Simulation summary

| compound | symmetry | functional | cell volume per atom [Å³/atom] | experiment |
|---|---|---|---|---|
| lithium molybdenum oxide (Li4MoO5) | P-1 | r²SCAN | 8.8 | volume = 8.91 Å³/atom (diffraction) |
| OsO2F | P4/mmm | r2SCAN+rVV10 | 13.8 | - |
| stannous tungstate | Pnma | r2SCAN+rVV10 | 17.3 | SnWO4 (Pnna): volume = 13.65 Å³/atom (diffraction) |
| CsIF | I4/mmm | r²SCAN | 34.5 | - |
| NdAgBi2 intermetallic | P4/nmm | r2SCAN+rVV10 | 27.1 | - |
| Sr2Cu2Se | R-3m | r²SCAN | 25.6 | - |
| BeKBO3 | P63/m | r2SCAN+rVV10 | 12.3 | - |
| SrSiN2 | Pna21 | r²SCAN | 13.6 | SrSiN2 (P21/c): volume = 13.81 Å³/atom (diffraction) |
| lithium copper germanide (Li5Cu2Ge2) | P-3m1 | r2SCAN+rVV10 | 13.3 | - |
| LaLuSc4Ru2 intermetallic | Cm | r²SCAN | 22.9 | - |
| calcium aluminum germanide (CaAlGe) | P-6m2 | r2SCAN+rVV10 | 22.6 | - |
| potassium copper gold sulfide (KCuAu2S2) | P2/c | r²SCAN | 25.4 | - |
| rubidium palladium thallium arsenide (RbPdTlAs2) | Cmcm | r2SCAN+rVV10 | 27.6 | - |
| YRh2Zn3 | Pma2 | r²SCAN | 16.5 | - |
| chromium oxide hydroxide | R-3m | r2SCAN+U | 8.5 | CrO2H (Pmn21): volume = 7.82 Å³/atom (diffraction) |
| zirconium molybdenum telluride (Zr6MoTe2) | P-62m | GGA-PBEsol | 21.2 | - |